{"compound": "As₂BaHfO₈", "space_group": "P-3m1", "system": "keeping the BaHfV₂O₈ lattice", "method": "HSE06", "calculated band-gap energy [eV]": 5.29}
{"compound": "CdPb₂S₄Sn", "space_group": "Cmmm", "method": "r2SCAN", "V/N [A^3/atom]": 24.7}
{"compound": "Ba₂O₆TeZn", "space_group": "R-3m", "method": "mBJ", "electron band mass [m_0]": 0.48}
{"compound": "Al₄Co₂Fe", "space_group": "I4/mmm", "method": "MACE-MPA-0 (machine-learned potential)", "C44 [GPa]": 101.2, "VRH Poisson's ratio": 0.245, "polycrystalline P-wave velocity [km s⁻¹]": 7.283, "isotropic aggregate VS [km s⁻¹]": 4.233, "Debye temperature from elastic constants [K]": 594.5}
{"compound": "CoGa₄IrSc₂", "space_group": "Amm2", "system": "-1% isotropic strain within the (001) plane", "method": "SevenNet-0 (machine-learned potential)", "V/N [A^3/atom]": 16.2}
{"compound": "CsAu", "space_group": "Pm-3m", "system": "at 8 GPa", "method": "WC", "V/N [A^3/atom]": 27.7, "experimental value": "CsAu (Pm-3m) at ambient pressure: volume 38.60 Å³/atom (293 K, diffraction)"}
{"compound": "orthorhombic barium titanate", "system": "shear strain of +1.8% between the [001] and [010] directions", "method": "TASK", "calculated band-gap energy [eV]": 3.11, "experimental value": "unstrained BaTiO3 (tetragonal, P4mm): band gap 3.2 eV (approximate)"}
{"compound": "CGe₂Si₅", "space_group": "P3m1", "system": "pressure: 3 GPa", "method": "PBEsol", "V/N [A^3/atom]": 17.5}